First-principles data

Within r2SCAN meta-GGA, GeIr2O6 (space group P2/c) is found to have a volume of 10.2 Å³ per atom.

As measured, YMoB4 (Pbam) has a volume of 10.51 Å³/atom (diffraction). YMoB4 (space group Pbam) was studied in r2SCAN+rVV10, where its volume equals 10.5 Å³ per atom.

As measured, Sn2(PO4)Cl (Ama2) has a volume of 17.37 Å³/atom (diffraction). Sn2(PO4)Cl (space group P-1) was studied in r2SCAN+rVV10, where its volume equals 18.1 Å³ per atom.

Within r2SCAN meta-GGA, Sr4AlTaO8 (space group Cmmm) is found to have a volume of 13.5 Å³ per atom.

AuSb2Xe2F12 (space group P-1) was studied in r2SCAN+rVV10, where its volume equals 17.6 Å³ per atom.

Y2Cu5Bi (space group Pmm2) was studied in r2SCAN meta-GGA, where its volume equals 18.2 Å³ per atom.

Ca2Pd2O5 (space group P2_1/m) was studied in r2SCAN meta-GGA, where its volume equals 12.2 Å³ per atom.

CuSiP2 (space group I-42d) was studied in r2SCAN meta-GGA, where its volume equals 17.7 Å³ per atom.

PdCrSe3 (space group P2/m) was studied in HSE06+D3, where its volume equals 19.4 Å³ per atom.

Within r2SCAN+rVV10, YAlAs2 (space group P3m1) is found to have a volume of 23.6 Å³ per atom.

Within r2SCAN meta-GGA, HfCoNi4 (space group F-43m) is found to have a volume of 12.2 Å³ per atom.

Within r2SCAN+U, Cr(BF4)F (space group C2/c) is found to have a volume of 13.7 Å³ per atom.